Q: What does PBE give for the Ti-Co-Al compound TiCoAl$_{2}$ (R3m)?
A: The average DOS within approximately ±0.2 eV of the Fermi level is 1.025 states/eV per atom, the Fermi-surface average of v$_{F}$ is 2.130 10⁵ m/s, the isotropically averaged Drude plasma energy is 3.578 eV, the Drude plasma frequency for light polarized in the basal plane is 3.774 eV, the orientationally averaged ρλ figure of merit is 11.23 10⁻¹⁶ Ω m² and the product of resistivity and electron mean free path in the ab plane is 11.35 10⁻¹⁶ Ω m².

Q: What does LDA give for CdHgSSe (P3m1) (remark: without LO-TO splitting)?
A: The ω$_{max}$(Γ) is 279 1/cm.

Q: What does PBEsol give for Ba$_{3}$Pb$_{3}$V$_{4}$S$_{16}$ (barium lead vanadium sulfide) (C2/m)?
A: The lattice parameter along the a axis is 17.43 Å, the lattice constant b is 6.580 Å, the unit-cell edge length c is 11.75 Å, the ρ$_{calc}$ is 4.488 g/cc, the average nearest-neighbour interatomic distance is 2.321 Å and the conventional unit cell angle β is 106.0 degrees.

Task: estimate the PET-OMAD-S (machine-learned potential) result for ordered W$_{0.125}$Mo$_{0.875}$N (P3m1) (-4.5% (0001) biaxial strain, out-of-plane dimension fixed).
Answer: energy relative to the unstrained structure 101.8 meV atom⁻¹ and average in-plane stress (σ$_{xx}$ + σ$_{yy}$)/2 (tensile > 0) -40.81 GPa

Q: What does PBE give for In$_{2}$O (indium oxide) (Pn$\bar{3}$m)?
A: The average DOS within approximately ±0.2 eV of the Fermi level is 0.510 states/eV per atom.

Q: What does PBE give for Si$_{2}$Ge$_{5}$C (P3m1) (remark: doubtful: it includes the strain energy of another functional's geometry)?
A: The heat of formation is 0.31 eV per atom.

Task: estimate the vdW-DF2 result for ordered In$_{0.2}$Al$_{0.8}$Sb (R3m) (at 3 GPa).
Answer: directionally averaged hole effective mass (harmonic mean) 0.189 mₑ

Q: What does PBEsol give for alpha-quartz SiO$_{2}$?
A: The wavenumber of the lowest-lying optical phonon at the Brillouin zone centre (negative if imaginary) is 121.5 1/cm, the average electronic part of the relative permittivity is 2.481, the directionally averaged long-wavelength refractive index is 1.575 and the optical anisotropy Δn (n$_{e}$ − n$_{o}$) is 0.009.
Measurements on it find an electronic permittivity of 2.4 (α-quartz), a refractive index of 1.55 (quartz, visible range) and a size of the birefringence of 0.009 (quartz, approximate value).

Q: What does AM05 give for cubic TaC?
A: The c$_{44}$ is 184.0 GPa, the isotropic Poisson ratio (VRH) is 0.230, the longitudinal sound speed in the polycrystalline material is 6.707 km s⁻¹, the transverse sound velocity v$_{t}$ of the polycrystalline aggregate is 3.970 km s⁻¹ and the θ$_{D}$ from elastic constants is 590.2 K.
In experiments on it, the C44 is 190 GPa (B1, single crystal, neutron data), the Poisson's ratio is 0.24 (experiment of Brown et al. 1966) and the Debye temperature is 573 K (from elastic constants, per gram-atom basis, average or preferred value).

Task: estimate the SevenNet-0 (machine-learned potential) result for PbRuO$_{3}$ (lead ruthenium oxide) (Pm$\bar{3}$m).
Answer: cell volume per atom 12.8 Å³/atom

Task: estimate the PBE result for InScO$_{3}$ (indium scandium oxide) (P3m1) (fixed YScO$_{3}$ cell).
Answer: electron band mass 0.31 mₑ

Task: estimate the PET-OMAD-S (machine-learned potential) result for YScInN$_{3}$ (yttrium scandium indium nitride) (P3m1).
Answer: wavenumber of the lowest-lying optical phonon at the Brillouin zone centre (negative if imaginary) 106.8 1/cm